Computed values

DFT-PBEsol gives Mo3Ir (space group Pm-3n) an average volume per atom of 15.1 Å³/atom. DFT-PBEsol predicts that LaIrSiP (space group P4/nmm) has an average volume per atom of 19.4 Å³/atom. CHGNet 0.3.0 (machine-learned potential) gives L12 TiIr3 (space group Pm-3m, No. 221) an average volume per atom of 14.6 Å³/atom. When it is measured, the volume is 14.21 Å³/atom (diffraction). rVV10 gives NOCl (space group P21/c) (at 4 GPa) an average volume per atom of 15.7 Å³/atom. DFT-r2SCAN predicts that Mg6HgO7 (space group I4/mmm) has an average volume per atom of 10.4 Å³/atom. DFT-PBEsol gives CaMgHgF6 (space group Imm2, No. 44) an average volume per atom of 12.5 Å³/atom. rigid-ion Morse (force field) predicts that rutile tin(IV) oxide (under an applied pressure of 10 GPa) has an average volume per atom of 11.5 Å³/atom. In the lab, SnO2 (P42/mnm) at ambient pressure shows a volume of 11.92 Å³/atom (diffraction). DFT-r2SCAN predicts that B1 strontium monotelluride has an average volume per atom of 37.8 Å³/atom.